Compound & Symmetry & System & Theory & Remark & Result & experimental value \\
\hline
cubic MnTe2 & Fd-3m & (001) surface, t_film = 10.9 Å & GGA-PBE & - & spin polarisation of the electronic states near the Fermi level 45.56 %; largest single-site spin moment (m_max) 3.305 μB & - \\
beta-HgS & - & - & PET-OMat-S (machine-learned potential) & - & cell volume per atom 27.0 Å³/atom & volume = 25.05 Å³/atom (diffraction) \\
Ga7AsSb6 & Cm & Sn substituting for Sb (site 3 of 6), 1 in 18 & revPBE & doubtful & density of electronic states g(E) within roughly 0.4 eV on either side of the Fermi level 0.089 states/eV per atom & - \\
trigonal CSi2 & P-3m1 & - & GFN1-xTB (tight binding) & doubtful: it relaxed to a cell whose proportions differ from the given one's by over 8% & density of electronic states g(E) within roughly 0.4 eV on either side of the Fermi level 0.163 states/eV per atom & - \\
chalcopyrite InCuS2 & - & (110) surface, t_film = 7.9 Å & revPBE & - & surface energy 0.36 J/m² & - \\
In2SeS & - & sheet & HSEsol & doubtful & ionisation energy 6.73 eV & - \\
TiMoS4 & P-6m2 & neutral S vacancy (next to 3 Mo), 24-atom cell & r2SCAN+D3(BJ) & - & density of electronic states g(E) within roughly 0.4 eV on either side of the Fermi level 0.286 states/eV per atom & - \\
NbPS & Immm & neutral Nb vacancy, 30-atom cell, from the pure elements & GGA-PBE & doubtful: it includes the strain energy of another functional's geometry & energy of formation 2.23 eV & - \\
monoclinic InSc4YN6 & Cm & titanium on the scandium site (site 3 of 4), 1 out of 8 & revTPSS & doubtful: it includes the strain energy of another functional's geometry & energy of substitution 0.79 eV & - \\
wurtzite InN & P63mc & C substituting for N, 1 in 18 & GGA-PBE & - & energy of substitution 2.87 eV & - \\
zinc-blende GaN & F-43m & (110) surface, 9.5 Å film & PBE0@PBE & - & ionisation energy 6.93 eV & GaN (P63mc): ionisation energy = 7.5 eV (p-type; sum of electron affinity and band gap) \\
hexagonal diamond (C) & - & (10-10) surface, film thickness: 8.7 Å, termination: H & HSEsol & - & calculated bandgap 2.88 eV & bulk C (phase not stated): band gap = 5.47 eV (indirect) \\
monoclinic Ta2InScO8 & Cm & - & r²SCAN & doubtful & harmonic average of the effective mass of holes over crystal directions 2.381 m0 & - \\
WC-type NbN & - & (11-20) surface, t_film = 5.8 Å & r2SCAN+rVV10 & - & density of electronic states g(E) within roughly 0.2 eV on either side of the Fermi level 0.572 states/eV per atom & - \\
4H-SiC & - & (10-10) surface, film thickness: 8.0 Å, termination: H & LDA & - & calculated minimum vertical band gap 2.792 eV & bulk SiC (3C, F-43m): smallest direct gap = 6.0 eV (298 K) \\
monoclinic Zn3S2Se & Cc & (010) surface, t_film = 17.2 Å & PBE+D3 & - & electron affinity χ 3.55 eV & - \\
coloradoite (HgTe) & - & - & r2SCAN+D3(BJ)-ATM & - & cell volume per atom 35.0 Å³/atom & volume = 33.85 Å³/atom (diffraction) \\
InGa2Al2As5 & Cm & (010) surface, 8.2 Å film & r²SCAN & - & calculated bandgap 1.47 eV & - \\
monoclinic InScSi2O7 & C2 & - & r²SCAN & - & a 6.590 Å; length of lattice vector b 8.567 Å; lattice parameter c 4.700 Å & - \\
Hf3ZrN4 & C2/m & (010) surface, 8.0 Å film & r²SCAN & - & surface energy 2.93 J/m² & - \\
cubic MgO & Fm-3m & (110) surface, t_film = 16.5 Å & GGA-PBE & - & calculated minimum vertical band gap 2.130 eV & bulk MgO (Fm-3m): band gap = 7.8 eV \\
orthorhombic Ti2WNbO8 & Cmmm & neutral vacant oxygen site (next to 1 Nb, 1 Ti and 1 W), 24-atom host supercell & GGA-PBE & - & density of electronic states g(E) within roughly 0.4 eV on either side of the Fermi level 0.399 states/eV per atom & - \\
GaAlTe2 & P3m1 & - & PBE+D3(BJ) & - & a 4.065 Å; lattice parameter c 33.60 Å; mass per unit volume 4.863 g/cm³; mean distance to the closest neighbouring atom 2.581 Å; mean interlayer distance 8.399 Å & - \\
tetragonal ordered In0.6Ga0.4P & I-4m2 & (100) surface, t_film = 6.1 Å & PBE+D3 & - & ionisation energy 5.24 eV & - \\
tetragonal CuCa2O2Cl2 & I4/mmm & (100) surface, t_film = 7.7 Å & GGA-PBEsol & - & mean distance to the closest neighbouring atom 2.257 Å; vertical distance between the film's topmost and bottommost nuclei 6.771 Å; min. internuclear distance 1.900 Å & - \\
orthorhombic Ir3WO8 & Cmmm & arsenic on the oxygen site (site 1 of 3), 1 out of 16 & r2SCAN+rVV10 & - & density of electronic states g(E) within roughly 0.4 eV on either side of the Fermi level 0.387 states/eV per atom & - \\
2H-WSe2 & - & - & HSE06@PBE & - & calculated maximum gap around the Fermi energy 1.429 eV; calculated electronic gap between occupied and empty levels 1.429 eV & band gap = 1.23 eV \\
rhombohedral ordered GaTe0.5Se0.5 & R3m & two-dimensional crystal, 3 ML & HSE06@PBE & doubtful & electron affinity χ 3.63 eV & - \\
trigonal Mo2Ta2CN3 & P3m1 & neutral vacant nitrogen site (site 1 of 3), 32-atom host supercell & LDA & - & density of electronic states g(E) within roughly 0.4 eV on either side of the Fermi level 0.423 states/eV per atom & - \\
hexagonal WC & P63/mmc & (10-10) surface, t_film = 10.1 Å & GGA-PBE & - & calculated bandgap 0.00 eV & bulk WC (P-6m2): band gap = 0 eV (a metal, no gap) \\
MnHgSeTe & P3m1 & (11-20) surface, 6.6 Å film & HSE & not the ground state; doubtful: this k-mesh is coarse for a metal & electron affinity χ 4.01 eV & - \\
trigonal ordered Mg0.25Cd0.5Zn0.25S & P3m1 & (11-20) surface, t_film = 10.0 Å & HSE & - & ionisation energy 6.69 eV & - \\